First-principles data

Compound & Space group & Case & Method & Cell volume per atom [Å3/atom] & experiment \\
\hline
Y2O3 & Pbcn & at 15 GPa & PBEsol & 13 & Y2O3 (Ia-3) at ambient pressure: volume 15.07 Å³/atom (298 K, diffraction) \\
Ge2IrNi2Pd & P4mm, tetragonal & - & PBEsol & 13 & - \\
Sr2CdBi2 & Cmc21 & - & HSE06 & 36 & - \\
MoP & Cmcm & - & HISS & 13 & MoP (P-6m2): volume 14.35 Å³/atom (diffraction) \\